{"compound": "Ti2NbCN2", "space_group": "P3m1", "method": "PET-OMat-S (machine-learned potential)", "remark": "without LO-TO splitting", "ω_max(Γ) [cm-1]": 628}
{"compound": "Ti₂CO", "space_group": "R3̄m", "method": "LDA", "average volume per atom [A^3/atom]": 9}
{"compound": "tetragonal germania", "system": "biaxial ε∥ = +1%, (001) plane", "method": "GGA-PBEsol", "single-crystal elastic constant C33 [GPa]": 539.2, "single-crystal elastic constant C44 [GPa]": 135.7, "strain-induced change in total energy [meV per atom]": 1.862, "mean in-plane stress (negative in compression) [GPa]": 3.372, "VRH Poisson's ratio": 0.244, "vL (polycrystal) [km s⁻¹]": 7.917, "lab value": "unstrained GeO2 (P42/mnm): C33 599.4 GPa (single crystal, ultrasonics), C44 161.5 GPa (single crystal, ultrasonics); unstrained GeO2 (rutile, P42/mnm): longitudinal speed of sound 8.56 km/s (298 K); unstrained GeO2 (tetragonal, P42/mnm): Poisson's ratio 0.26"}
{"compound": "GaAl₂PAs₂", "space_group": "Cm", "method": "r²SCAN", "calculated bandgap energy [eV]": 1.8}
{"compound": "Ba2SrAl3Si3H3", "space_group": "R3", "method": "GGA-PBEsol", "formation energy per atom [eV per atom]": -0.5}
{"compound": "BaMg₂BiAs", "space_group": "C2/m", "method": "GGA-PBEsol", "CBM effective mass [m0]": 0.34}
{"compound": "BAlN₂", "space_group": "P4̄m2", "method": "HSE06", "calculated smallest direct gap [eV]": 4.401}
{"compound": "Ni₂Ga₃", "space_group": "P3̄m1", "system": "biaxial ε∥ = -1%, (0001) plane", "method": "GGA-PBEsol", "bulk resistivity × MFP, c direction [10⁻¹⁶ Ω m²]": 17.99, "mean in-plane stress (negative in compression) [GPa]": -3.142}
{"compound": "hexagonal diamond Sn", "space_group": "P63/mmc", "method": "r²SCAN", "remark": "doubtful", "density of states N(E) averaged over approximately EF ± 0.2 eV [states/eV per atom]": 0.024}
{"compound": "Ga₂InAs₂Sb", "space_group": "I4̄m2", "method": "GGA-PBEsol", "remark": "without LO-TO splitting", "ω_max(Γ) [cm-1]": 238}
{"compound": "fcc lithium metal", "system": "biaxial ε∥ = +2.4%, (110) plane", "method": "optB86b-vdW", "average volume per atom [A^3/atom]": 21, "lab value": "unstrained Li (Fm-3m): volume 21.35 Å³/atom (diffraction)"}
{"compound": "alpha-LiAlO2", "space_group": "R-3m", "method": "GGA-PBEsol", "Debye temperature from elastic constants [K]": 922.1, "lab value": "LiAlO2 (phase not stated): Debye temperature 676 K (calorimetric, low-temperature heat capacity)"}
{"compound": "ordered Hg₀.₅Zn₀.₅S", "space_group": "P3m1", "method": "GGA-PBE", "average volume per atom [A^3/atom]": 23}
{"compound": "HfGeO4", "space_group": "Cmmm", "method": "MS2", "CBM effective mass [m0]": 0.33}
{"compound": "cubic cadmium telluride", "system": "+2% (001) biaxial strain, out-of-plane dimension fixed", "method": "GGA-PBEsol", "remark": "without LO-TO splitting", "ω_max(Γ) [cm-1]": 132, "lab value": "unstrained CdTe (F-43m): highest zone-centre phonon 141 cm⁻¹ (Raman scattering)"}
{"compound": "geikielite (magnesium metatitanate)", "method": "GGA-PBEsol", "remark": "doubtful", "CBM effective mass [m0]": 3.60}
{"compound": "BaPb₂As₂", "space_group": "P3̄m1", "method": "GGA-PBEsol", "crystal density [g cm⁻³]": 7.348, "mean NN distance [Å]": 2.970, "lattice parameter along the a axis [Å]": 5.168, "lattice parameter c [Å]": 6.853, "average of the 4 shortest interatomic distances from the Pb site [Å]": 3.003}
{"compound": "ordered Mg₀.₅Hg₀.₅Se", "space_group": "P3m1", "method": "GGA-PBEsol", "calculated smallest direct gap [eV]": 0.251}
{"compound": "AgZn₂", "space_group": "I4/mcm", "method": "r²SCAN", "formation energy per atom [eV per atom]": 0.2}
{"compound": "half-Heusler ScPdSb", "space_group": "F-43m", "method": "PET-OMAD-S (machine-learned potential)", "Voigt–Reuss–Hill shear modulus [GPa]": 44.09, "Young's modulus E in the Hill approximation [GPa]": 115.5, "single-crystal elastic constant C11 [GPa]": 145.9, "single-crystal elastic constant C12 [GPa]": 78.76, "single-crystal elastic constant C44 [GPa]": 52.91, "highest zone-center phonon frequency of the computed cell [cm-1]": 227.4}
{"compound": "rutile osmium dioxide", "system": "-4.5% (110) biaxial strain, out-of-plane dimension fixed", "method": "GGA-PBEsol", "mean NN distance [Å]": 1.885, "shortest Os–X distance (X in the first shell) [Å]": 1.855, "maximum distance from Os to its first-shell neighbors [Å]": 1.955}
{"compound": "WCu2Pt", "space_group": "P4/mmm", "method": "GGA-PBEsol", "bulk resistivity × MFP, directional mean [10⁻¹⁶ Ω m²]": 6.830, "bulk resistivity × MFP, basal plane [10⁻¹⁶ Ω m²]": 5.501, "bulk resistivity × MFP, c direction [10⁻¹⁶ Ω m²]": 13.23, "VRH Poisson's ratio": 0.425, "vL (polycrystal) [km s⁻¹]": 4.210, "transverse wave speed cT in a polycrystalline solid [km s⁻¹]": 1.520}
{"compound": "ZrPtSi", "space_group": "F4̄3m", "method": "LDA", "bulk modulus K [GPa]": 176}
{"compound": "periclase (magnesia)", "system": "+4.5% shear, axes [001] and [110]", "method": "r2SCAN+rVV10", "strain-induced change in total energy [meV per atom]": 9.232, "σ_shear [GPa]": 7.161}